When Mn4Si7 (P-4c2) is measured, the formation enthalpy is -308.5 kJ/mol (298 K).
Task: estimate the r2SCAN+rVV10 result for Mn4Si7 in P-4c2.
Answer: enthalpy of formation -0.3 eV atom⁻¹

Q: What does r2SCAN give for half-Heusler YNiBi in F-43m (temperature: 300)?
A: The lattice contribution to the thermal conductivity at 300 K, maximized over direction (Boltzmann equation, r2SCAN functional) is 7.39 W/(m·K), the lattice contribution to the thermal conductivity at 300 K (directional average, single isotope per element, r2SCAN + BTE) is 7.46 W/(m·K), the four-phonon contribution to the total scattering rate of heat-carrying phonons at 300 K (BTE, r2SCAN) is 5.7 %, the phonon mean free path at 50% cumulative lattice thermal conductivity at 300 K (BTE, r2SCAN) is 33.1 nm, the phononic thermal conductivity κ_ph parallel to the crystallographic a axis at 300 K from the BTE at the r2SCAN level is 7.39 W/(m·K) and the BTE-calculated b-direction phonon thermal conductivity κ_ph at 300 K in r2SCAN is 7.39 W/(m·K).

Q: What does r2SCAN give for Pd6Zn7 in Immm?
A: The average volume per atom is 14 Å3/atom.

Q: What does Boltzmann transport with scattering in proportion to the density of states (r2SCAN's bands fitted to HSE06's, with spin-orbit coupling) give for Cu₂Sc₂O₂SeS in P4mm (temperature: 600, bands: hse06, doping: 21)?
A: The thermopower at 600 K for electron doping of 10²¹ cm⁻³ in the DOS scattering model is -103 μV K⁻¹ and the Seebeck coefficient α with DOS-proportional scattering at a p-type doping level of 10²¹ cm⁻³ and 600 K is 124 μV K⁻¹.

Task: estimate the HSE06 result for LiSH in P4/nmm.
Answer: calculated E_g (direct) 3.94 eV

In the lab, TiP (P63/mmc) shows a formation enthalpy of -1.47 eV/atom (hexagonal, 298 K).
Q: What does PBEsol give for TiP in P63/mmc?
A: The enthalpy of formation is -1.3 eV atom⁻¹.

Q: What does strained cells' stresses (r2SCAN+rVV10) give for PbBi₂Te₄ in R3̄m (temperature: 600, bands: hse06, carriers: holes, doping: 19)?
A: The input longitudinal modulus for the AMSET calculation is 52 GPa.

Q: What does a learned potential, harmonic, on a structure that the potential relaxed and DFT didn't give for Hf₂ZrGeO₈ in I4̄2m?
A: The lowest Γ-point optical phonon frequency from a machine-learned potential (negative if imaginary) is 95 cm⁻¹, the maximum phonon frequency at Γ from a machine-learned interatomic potential (no NAC) is 785 cm⁻¹, the lowest cell-doubling zone-boundary phonon frequency (MLIP, imaginary modes shown as negative) is 39 cm⁻¹, the imaginary soft-mode frequency from an ML potential (most negative value, 0 if none) is 0 cm⁻¹, the highest phonon frequency from a machine-learned interatomic potential is 866 cm⁻¹ and the average phonon frequency from a machine-learning interatomic potential is 400 cm⁻¹.

In experiments on Cu3Ge (Pmmn), the work function is 4.47 eV (epitaxial film on sapphire, average value, Kelvin probe force microscopy).
Q: What does r2SCAN give for Cu₃Ge(331) surface in Fm3̄m?
A: The work function φ is 4.7 eV.

Task: estimate the Boltzmann equation in r2SCAN+U result for Sr7Mn4O15 in P21/c (temperature: 600).
Answer: average frequency-normalised phonon broadening at 600 K from r2SCAN+U Boltzmann transport calculations 6.59 % and proportion of κ_lat due to intermode phonon tunnelling at 600 K (Boltzmann transport, r²SCAN+U) 59.57 %

Task: estimate the r2SCAN+U result for CaCu₂O₃ in Pmma.
Answer: enthalpy of formation -1.6 eV atom⁻¹

Q: What does HSE06 give for BiGeTe₃ in R3̄?
A: The magnetization M is 0.0 μB/atom.

Task: estimate the r2SCAN result for ZnTiN₂(320) surface in Pna2₁ (remark: may be polar).
Answer: E_surf 1.9 J/m²

Q: What does HSE06 give for ZnAl4P4S in R3m?
A: The magnetization M is 0.0 μB/atom.

Task: estimate the r2SCAN result for CaNiCuP₂ in I4̄m2.
Answer: ρ 5.09 g cm⁻³, decomposition energy (negative if stable) 5 meV/atom, cohesive energy 4.28 eV atom⁻¹ and DOS(E_F) 0.25 per eV per atom

Q: What does r2SCAN with the coupling to phonons give for Ca₂Rh₃In in R3̄m (spin-orbit: if heavy)?
A: The electronic heat capacity coefficient calculated with r2SCAN, after any correction for spin-orbit interaction is 10.52 mJ/(mol K²).

Experiment gives Ga2Te5 (I4/m) a smallest direct gap of 1.36 eV (film, optical absorption corrected for scattering).
Task: estimate the HSE06 result for Ga₂Te₅ in P2₁/c.
Answer: calculated band gap E_g 1.2 eV

Task: estimate the strained cells' levels (r2SCAN, without spin-orbit coupling) result for ZrI₂ in P6₃/mmc (temperature: 600, bands: hse06, carriers: holes, doping: 19).
Answer: hole deformation potential 0.6 eV

Q: What does r2SCAN give for Sr2CaAlO4F in Fmmm?
A: The lattice contribution to the thermal conductivity at 300 K, maximized over direction (Boltzmann equation, r2SCAN functional) is 2.42 W/(m·K).

Task: estimate the Boltzmann transport at a constant relaxation time (r2SCAN's bands fitted to HSE06's, with spin-orbit coupling) result for AgAt in F4̄3m.
Answer: n-type power factor anisotropy at 300 K (best-axis peak over worst-axis value at the same doping) 1.0, p-type PF_best/PF_worst at 300 K and the optimal doping for the best axis 1.0 and p-type N_v*K* at 300 K and a carrier density of 10²⁰ cm⁻³ 1.6

Q: What does r2SCAN give for KFeS₂ in C2/c?
A: The enthalpy of formation is -1.0 eV atom⁻¹.

Task: estimate the r2SCAN result for Zr₅Ge₃(0001) surface in P6₃/mcm.
Answer: E_surf 1.8 J/m²

Q: What does r2SCAN+rVV10 give for Y₄Rh₃PtSbTe₃ in R3m?
A: The bulk elastic modulus is 108 GPa.

Q: What does r2SCAN give for CaLaRu(113) surface in P4/mmm?
A: The E_surf is 0.5 J/m².

Task: estimate the HSE06+D3 result for RbO₂ in Immm (remark: the magnetic order is undecided).
Answer: max. atomic moment 0.30 μ_B, magnetization 0.00 T and energy advantage of parallel spin alignment over the best alternative arrangement -0.6 meV per magnetic atom

Q: What does r2SCAN give for Mo₂OsAl₄B₂ in Cmmm?
A: The enthalpy of formation is -0.5 eV atom⁻¹.

In experiments on LiCuO (I4/mmm), the volume is 11.50 Å³/atom (diffraction).
Q: What does r2SCAN give for LiCuO in I41/acd?
A: The average volume per atom is 11 Å3/atom.

Q: What does r2SCAN+rVV10 give for IrSiS in P2₁/c?
A: The bulk elastic modulus is 187 GPa.

Q: What does the Boltzmann equation for a metal (r2SCAN, scaled by Ziman's formula, with PBEsol's spin-orbit correction) give for LuYAsTe in R3m (spin-orbit: if heavy)?
A: The phonon-limited resistivity at 77 K from the Ziman formula (r2SCAN, including any spin-orbit correction) is 4.51 μΩ·cm.

Task: estimate the r2SCAN, harmonic result for ScPtZn in Cmcm.
Answer: lowest Γ-point optical phonon frequency (r2SCAN, negative if imaginary) 93 cm⁻¹, r2SCAN maximum zone-center phonon frequency without the nonanalytic correction 244 cm⁻¹, lowest cell-doubling phonon frequency (r2SCAN, negative if imaginary) 59 cm⁻¹, largest imaginary phonon frequency (r2SCAN, given as negative, 0 if none) 0 cm⁻¹, maximum phonon energy ħω_max (r²SCAN) 249 cm⁻¹ and average phonon frequency (r2SCAN) 150 cm⁻¹

Q: What does r2SCAN give for Mg5ZrTa2N8 in P-1?
A: The bulk elastic modulus is 201 GPa.

Task: estimate the r2SCANh result for Ag₃TaSe₄ in P4̄3m.
Answer: magnetization M 0.0 μB/atom